r2SCAN gives tetragonal InCu2BS4 in No. 82 a volume of 17.5 Å³/atom.
r2SCAN+rVV10 predicts that orthorhombic Ho3As2S in No. 71 has a formation energy of -2.03 eV/atom.
r2SCAN predicts that chalcopyrite cadmium silicon diarsenide in No. 122 has an electronic permittivity of 11.38, a lowest optical vibration at Γ of 51 cm⁻¹ and a highest vibration at Γ, with the longitudinal shift of 400 cm⁻¹. In experiments on it, the electronic permittivity is 11.6 (in the basal plane).
r2SCAN predicts that cubic Zn3Rh4Sb in No. 229 has a spin polarisation of the current, negative for the minority spin of 0.00 %, a lowest plasma frequency of any direction of 4.17 eV, a highest plasma frequency of any direction of 4.17 eV, a resistivity times mean free path of 21.7 10⁻¹⁶ Ω m², a resistivity times mean free path, along the best axis of 21.7 10⁻¹⁶ Ω m² and a resistivity times mean free path, along the worst axis of 21.7 10⁻¹⁶ Ω m².
HSE06 gives wurtzite lithium chloride a theoretical band gap of 7.35 eV. As measured, LiCl (Fm-3m) has a band gap of 9.4 eV.
HSE06+D3 predicts that rhombohedral BiAlCdTe in No. 160 has a volume of 31.8 Å³/atom.
r2SCANh gives Rb6Si10O23 in Amm2 a static dielectric constant of 6.4.
r2SCAN+U predicts that Fe9Ga2O12 in P-1 has a theoretical least direct gap of 1.64 eV and a theoretical band gap with spin-orbit coupling of 1.64 eV.
r2SCAN gives a (100) slab of tetragonal Zn4MgS5 in No. 82 a surface energy of 0.73 J/m2.
r2SCAN, for the best-conducting or the mean polarisation predicts that hexagonal Rh12Ca2Sb7 in No. 174 (remark: above a zero of ε1 at 0.30 eV that is too damped to count) has an energy of the lowest plasmon for the best-conducting or the mean polarisation of 16.05 eV.
HSE06+D3 gives rhombohedral Dy2GeCl2 in No. 166 a volume of 25.1 Å³/atom.
PBEsol against the same mixture relaxed again predicts that trigonal In2Mg2Se5 in No. 164 (compare: mixture) has an energy in PBEsol above the mixture of its competing phases of -2 meV per atom.